Simulation summary

| Formula | Symmetry | Method | Volume per atom [Å^3/atom] | measured |
|---|---|---|---|---|
| orthorhombic bismuth niobate | - | r²SCAN+rVV10 | 13.8 | volume = 13.83 Å³/atom (diffraction) |
| LaSb3Se6 | Pmc21 | r²SCAN+D4 | 28.1 | - |